| formula | symmetry | experimental value | method | remark | formation energy [eV/atom] |
|---|---|---|---|---|---|
| La₃YO₄Br₂I₂ | I4mm | - | SevenNet-l3i5+D3(BJ) (machine-learned potential) | - | -3.06 |
| Cr2InB | P63/mmc | - | PET-OMat-S (machine-learned potential) | - | 0.08 |
| SrAg2Te2 | I4/mmm | - | DFT (LDA) | - | -0.66 |
| YGaO₃ | Pcca | - | MACE-MPA-0+D3(BJ) (machine-learned potential) | - | -2.89 |
| Au₂AgIn | P4/mmm | - | r2SCAN+D3(BJ) | - | -0.13 |
| HgGaAsS | R3m | - | DFT-PBEsol | - | -0.30 |
| PbGaAlTe₄ | P4/nbm | - | DFT (r2SCAN) | - | -0.48 |
| TeSe | C2 | - | DFT (LDA) | - | -0.01 |
| CaRu₃SnGe | P-6m2 | - | DFT-PBEsol | - | -0.08 |
| Si₇Ge₅P₁₆ | P1 | - | DFT-PBEsol | - | 0.05 |
| gallium diiodide | C2/m | - | TM | doubtful: it includes the strain energy of another functional's geometry | -0.63 |
| TiIn3 | I4/mmm | - | optB86b-vdW | - | -0.07 |
| magnesium aluminate | Cmcm | MgAl2O4 (Fd-3m): formation enthalpy = -2299 kJ/mol (298 K, NIST-JANAF thermochemical tables) | optB88-vdW | doubtful: it includes the strain energy of another functional's geometry | -3.26 |
| Ta3Cu2Al3 | P3m1 | - | vdW-DF | doubtful: it includes the strain energy of another functional's geometry | -0.01 |
| InGe₂Sb | I-42d | - | SCAN+rVV10 | doubtful: it includes the strain energy of another functional's geometry | 0.09 |
| Cu2GaIn3 | P-4m2 | - | GAM | - | 0.15 |